Within DFT-r2SCAN, Nb4N5 (I4/m) (+1.5% uniaxial strain along [100]) is found to have a volume of 11.4 Å³/atom. As measured, unstrained Nb4N5 (I4/m) has a volume of 11.28 Å³/atom (diffraction).
Ag$_{2}$MgSiO$_{4}$ (No. 121) was studied in DFT-r2SCAN, where its volume equals 12.9 Å³/atom.
Within MACE-MPA-0 (machine-learned potential), Bi4O7 (P-1) (-1% biaxial strain in the (001) plane) is found to have a volume of 15.9 Å³/atom. In experiments on unstrained Bi4O7 (P-1), the volume is 15.47 Å³/atom (diffraction).
Within optB88-vdW, Cd2Br3Cl3 (C2) (at 0.5 GPa) is found to have a volume of 29.2 Å³/atom.
Within PBEsol+D3, BaIBr (F-43m) is found to have a volume of 40.9 Å³/atom.
Within r2SCAN+D3(BJ)-ATM, Ba$_{2}$HfPtO$_{6}$ (No. 225) is found to have a volume of 13.6 Å³/atom.
Cd$_{4}$S$_{2}$SeTe (No. 121) was studied in DFT-HSE06, where its volume equals 28.7 Å³/atom.
Within LAK, rutile hafnium oxide ((001) in-plane biaxial strain of +1%) is found to have a volume of 12.8 Å³/atom. Measurements on unstrained HfO2 (P21/c) find a volume of 11.53 Å³/atom (diffraction).
RaNiBr6 (R-3m) was studied in PET-MAD-S 1.6 (machine-learned potential), where its volume equals 30.6 Å³/atom.
Within DFT-r2SCAN, Ca$_{2}$AuO$_{2}$Cl (No. 166) is found to have a volume of 19.0 Å³/atom.
CsOsF6 (R-3) (-3% uniaxial strain along [1-100]) was studied in DFT-HSE06 (remark: doubtful: two programs disagree under PBEsol), where its volume equals 19.2 Å³/atom.
LaRu$_{2}$BGe$_{2}$ (No. 123) was studied in DFT-PBEsol, where its volume equals 16.0 Å³/atom.